First-principles data

According to PET-OMat-S (machine-learned potential), ZrPtPdZn intermetallic (I-4m2) has a formation energy from the elements of -0.8 eV atom⁻¹.
At the DSH+SOC level, Al2S2BrI (Pmm2) shows a computed smallest direct gap of 3.290 eV.
At the DFT (PBEsol) level, Ba2SrO3 (P-3m1) shows a Debye temperature derived from elastic moduli of 332.9 K.
At the hybrid DFT (HSE06) level, the calcium nickel silver silicide CaNiAgSi2 (I-4m2) shows a computed band gap of 0.0 eV.
According to DFT (r2SCAN), ZrPtGa intermetallic (P63/mmc) (+1.5% uniaxial deformation along [11-20]) has a computed band gap of 0.0 eV.
According to hybrid DFT (HSE06), La2CoRh2Ni intermetallic (C2/m) has a computed band gap of 0.0 eV.
At the HSE12+SOC level, AuAg2Sn intermetallic (P4/mmm) shows a lowest Γ-point phonon frequency excluding acoustic modes (imaginary reported as negative) of 64.03 1/cm.
According to r²SCAN+D3(BJ)-ATM, Be2ZnCdSe4 (Pm) has a total (electronic + ionic) dielectric constant of 9.
At the SevenNet-l3i5 (machine-learned potential) level, WO3 (Pm-3m) (+3.6% biaxial strain in the (111) plane, other dimensions held) shows an energy difference ΔE with respect to the unstrained lattice of 52.24 meV atom⁻¹ and a mean in-plane stress σ_∥ (positive = tensile) of 15.07 GPa.
At the rev-vdW-DF2 level, InBi (indium monobismuthide) (P4/nmm) (under biaxial strain of +2.4% in the (001) plane, other dimensions fixed) (remark: doubtful) shows an electronic density of states near the Fermi level (within about 0.2 eV) of 0.327 states/eV per atom.
According to DFT (PBEsol), BaHfP2O8 (P-3m1) (under biaxial strain of +1.5% in the (0001) plane, other dimensions fixed) has an average ε_∞ of 3.054, an isotropically averaged refractive index n(λ → ∞) of 1.748 and a birefringence (n_e − n_o) of -0.019.
According to hybrid DFT (HSE06), RbCl2F (P4/mmm) (+0.5% uniaxial deformation along [100]) has a lowest Γ-point phonon frequency excluding acoustic modes (imaginary reported as negative) of 57.82 1/cm.
According to DFT (PBEsol), Si2Ge3C (Imm2) (+0.5% (001) biaxial strain) has a volume of 18 Å³ per atom.
According to PBEsol+SOC, V2MnRu2Ir intermetallic (I4/mmm) (remark: not the ground state) has an electronic density of states near the Fermi level (within about 0.4 eV) of 1.099 states/eV per atom, a largest local magnetic moment (spin contribution) of 3.497 μ_B and a maximum absolute site-resolved orbital moment m_orb of 0.036 μ_B.
At the DFT (r2SCAN) level, RhF3 (rhodium(III) fluoride) (R-3c) shows a volume of 12 Å³ per atom. Experimentally, it has a volume of 11.64 Å³/atom (diffraction).
At the PBE0 level, CdZnTe2 (Pmc21) (+1.5% shear strain between [100] and [001]) shows a computed band gap of 2.5 eV.
At the DD-RSH-CAM level, AgBC4N4 (silver tetracyanoborate) (P-43m) shows a computed band gap of 9.1 eV.
At the RPA@r²SCAN level, Ti6Nb2CN (Fm-3m) shows a ΔH_mix relative to Ti3NbN (Pm-3m) and Ti3NbC (Pm-3m) of -4.73 meV atom⁻¹.
At the HSE06+D3 level, the hafnium titanium sulfide Hf2TiS6 (P-3m1) (-1% (0001) biaxial strain) (remark: without LO-TO splitting) shows a highest phonon wavenumber at q = 0 (without LO–TO splitting) of 386 1/cm.
According to DFT (PBEsol), SnGeSTe (Cm) (remark: without LO-TO splitting) has a highest phonon wavenumber at q = 0 (without LO–TO splitting) of 231 1/cm.
According to BLYP, Ca2AuAl7 (P4mm) has a volume of 22 Å³ per atom.
At the HSEsol level, SiSe2 (C222) shows a computed band gap of 1.6 eV. When SiSe2 (phase not stated) is measured, the band gap is 2.4 eV.
According to GAM, Al6ZrSn (Amm2) has a formation energy from the elements of -0.1 eV atom⁻¹.
At the DFT (r2SCAN) level, the lanthanum silver fluoride LaAgF4 (P4/mmm) shows a formation energy from the elements of -3.4 eV atom⁻¹.